| formula | symmetry | theory | remark | result | expt. |
|---|---|---|---|---|---|
| Ta2Co3Si | P63/mmc | DFT-r2SCAN | - | paramagnetic Curie temperature θ_p 3.9 K | - |
| V3NiIr2 | Cmmm | DFT-r2SCAN | - | paramagnetic Curie temperature θ_p 95 K | - |
| Ti6RhPd | Cmmm | DFT-r2SCAN | With all its spins parallel, the crystal lies 13 meV per spin above this order in r2SCAN, which is far less than in the model. So its spins don't follow the model, and none of these values can be relied on | paramagnetic Curie temperature θ_p -112 K | - |
| Sc2VAl3 | R-3m | DFT-r2SCAN | - | paramagnetic Curie temperature θ_p -675 K | - |
| Zr3Co2AuAl3 | P-62m | DFT-r2SCAN | - | paramagnetic Curie temperature θ_p -115 K; magnon velocity (minimum) 65 km/s | - |
| Mn3Fe3Te2O16 | P1 | DFT-r2SCAN | - | paramagnetic Curie temperature θ_p -258 K | - |
| Sc2TiSnN | P4/mmm | DFT-r2SCAN | - | paramagnetic Curie temperature θ_p 11 K | - |
| Sr4FeIrO8 | Cmmm | DFT-r2SCAN | - | paramagnetic Curie temperature θ_p -27 K | - |
| EuHI | P4/nmm | r2SCAN+U | - | paramagnetic Curie temperature θ_p -6.0 K | - |
| EuPdCd | Pnma | r2SCAN+U | - | paramagnetic Curie temperature θ_p 24 K | - |
| EuTe | Pm-3m | r2SCAN+U | - | paramagnetic Curie temperature θ_p 13 K | EuTe (rock salt, Fm-3m): Curie-Weiss temperature -4 K |
| EuIr2P2 | P3221 | r2SCAN+U | - | paramagnetic Curie temperature θ_p -4.6 K | - |
| Eu2Zn2As3 | C2/m | r2SCAN+U | - | paramagnetic Curie temperature θ_p 15 K | - |
| Ni2CoSe4 | Cm | DFT-r2SCAN | - | paramagnetic Curie temperature θ_p -228 K | - |
| tetragonal trirutile CrTa2O6 | - | DFT-r2SCAN | - | paramagnetic Curie temperature θ_p 130 K | CrTa2O6 (P21/c): Curie-Weiss temperature -30 K (from the magnetic susceptibility, on a powder) |
| SrV2O4 | Pmmn | DFT-r2SCAN | - | paramagnetic Curie temperature θ_p -30 K; maximum spin-wave velocity 16 km/s | - |
| MnGe2 | I4/mcm | DFT-r2SCAN | With all its spins parallel, the crystal lies 18 meV per spin above this order in r2SCAN, which is far more than in the model. So its spins don't follow the model, and none of these values can be relied on | paramagnetic Curie temperature θ_p 267 K | - |
| Fe3VSe4 | P-4 | DFT-r2SCAN | - | paramagnetic Curie temperature θ_p 27 K | - |
| CoNiZn4 | Cmmm | DFT-r2SCAN | The state that began with all its spins parallel has lost its moments, and lies 2.5 meV per spin above this order in r2SCAN, which is far less than parallel spins do in the model. So its spins don't follow the model, and none of these values can be relied on | paramagnetic Curie temperature θ_p 22 K | - |
| ScFe2Ge2 | Pbcm | DFT-r2SCAN | - | paramagnetic Curie temperature θ_p -78 K | - |
| VPdPtAu | P4mm | DFT-r2SCAN | - | paramagnetic Curie temperature θ_p -240 K | - |
| CrAl5 | R-3c | DFT-r2SCAN | - | paramagnetic Curie temperature θ_p -1200 K | - |
| Fe2ZrGe | Fm-3m | DFT-r2SCAN | - | paramagnetic Curie temperature θ_p -319 K | - |
| EuC2 | C2/c | r2SCAN+U | - | paramagnetic Curie temperature θ_p 34 K | EuC2 (phase not stated): Curie-Weiss temperature 14 K |